In the lab, IrTe2 (C2) shows a volume of 23.77 Å³/atom (100 K, diffraction). 1T-iridium ditelluride was studied in rev-vdW-DF2, where its volume equals 25 Å³ per atom.
Within r2SCAN meta-GGA, AlWGe (Fdd2) is found to have a formation energy of -0.1 eV per atom.
CdMg2O3 (P-3m1) was studied in DD-r2SCANH with spin-orbit coupling, where its excess of the least direct gap over the band gap by DD-r2SCANH equals 0.19 eV.
AlBeGdO4 (Pnma) (pH: 7) was studied in a Pourbaix diagram (r2SCAN, with tabulated energies of ions and oxides), where its driving force to decompose in water at pH 7 and 1.23 V equals 0.14 eV per atom, its share of its atoms other than O and H that dissolve or leave as gas at pH 7 and 1.23 V equals 33 % and its volume of the solids with oxygen that it turns into at pH 7 and 1.23 V, over its own equals 0.5.
Within r2SCAN+rVV10, GaZnAsTe (Pmn21) is found to have a magnetic moment of 0.0 μB per atom.
Within r2SCAN meta-GGA, Sc4Tl2N3 (P-3m1) is found to have a volume of 16 Å³ per atom.
Within r2SCAN meta-GGA, a neutral Ti vacancy in Ti33Ge2Si13 (F222) (Ti-rich) is found to have a formation energy of 0.1 eV.
Within r2SCAN meta-GGA, magnesium hafnate (R-3) is found to have a formation energy of -3.4 eV per atom.